Calculated properties

formula  space group  case  measured  functional  result
WC-type NbN  -  Zr_Nb center, 1/18 substitution  -  PBEsol  lattice constant a 2.942 Å; lattice constant c 2.858 Å; mean distance from the doped site to its 6 nearest neighbours 2.259 Å; change in volume per atom 0.634 %
Ag2In3  P-3m1  -  -  PBEsol  lattice constant a 4.693 Å; lattice constant c 5.837 Å
orthorhombic PdHfSi  Pnma, orthorhombic  -  a = 6.57, b = 3.874, c = 7.565 Å (diffraction, on the paper's own axes)  PBE  lattice constant a 6.614 Å; lattice constant b 3.888 Å; lattice constant c 7.619 Å; density 10.61 g/cm³; mean distance to the nearest neighbour 2.578 Å; shortest distance between two atoms 2.494 Å
trigonal ZnCuO2  P3m1, trigonal  N_O center (next to 3 Cu and 1 Zn), 1/18 substitution  -  PBEsol  lattice constant a 3.176 Å; lattice constant c 5.257 Å; mean distance from the doped site to its 4 nearest neighbours 1.870 Å; change in volume per atom -0.346 %